Crystal, Space group, System, Method, Remark, Result, experiment
PtPdSi2, P21/m, "-3% biaxial strain in the (010) plane, other dimensions held", rev-vdW-DF2, -, density of states within about 0.2 eV of the Fermi level 0.204 states/eV per atom, -
tetragonal rutile tin dioxide, -, [100]–[001] shear strain: +2.25%, GW (G₀W₀@PBE), -, calculated smallest direct gap 1.730 eV, "unstrained SnO2 (rutile, P42/mnm): band gap = 3.7 eV"
In₃SbS₂Se₄, #8, "under uniaxial strain of +1.5% in the [100] direction, other dimensions fixed", PBE+D3(BJ), -, "hole mass (harmonic mean over directions) 0.589 m_e; energy relative to the unstrained cell 1.051 meV/atom; uniaxial stress, positive in tension 0.925 GPa", -
ordered In₀.₅Ga₁.₅O₃, #8, biaxially strained by -1% in the (010) plane, DFT-PBE, doubtful, hole mass (harmonic mean over directions) 1.379 m_e, -
Al, Fm-3m, at 6 GPa, MEAM (force field), -, volume 15 Å³ per atom, Al (Fm-3m) at ambient pressure: volume = 16.60 Å³/atom (diffraction)
CoPdSi₂, #4, -, DFT-PBEsol, -, lattice constant a 4.591 Å; lattice constant b 4.612 Å; lattice constant c 4.604 Å; density 7.551 g/cm³; mean distance to the nearest neighbour 2.379 Å; β of the conventional cell 91.81 °, -
PdNiSi, P63/mmc, -, DFT-PBEsol, -, energy of formation -0.6 eV per atom, -
Ge₄OS₃, #6, -2.4% uniaxial strain parallel to [010], rev-vdW-DF2, -, volume 20 Å³ per atom, -
Sc₂YAlN₄, #8, -, r²SCAN+D3(BJ)-ATM, -, hole mass (harmonic mean over directions) 0.500 m_e, -
LaInGa, #187, biaxially strained by +0.75% in the (10-10) plane, PET-OMat-S (machine-learned potential), -, volume 27 Å³ per atom, -
aluminum nitride, #194, optimized from the NiAs prototype, DFT-PBEsol, -, lowest optical phonon at the zone centre (negative if imaginary) 200.1 cm⁻¹; mean electronic relative permittivity 5.288, AlN (P63mc): electronic permittivity = 4.6
ZrHf₂N₄, #160, -, DFT-PBEsol, -, hole mass (harmonic mean over directions) 0.619 m_e; shear modulus (Hill average) 90.85 GPa; Young's modulus (Hill average) 240.1 GPa; elastic constant C11 356.1 GPa; elastic constant C12 163.6 GPa, -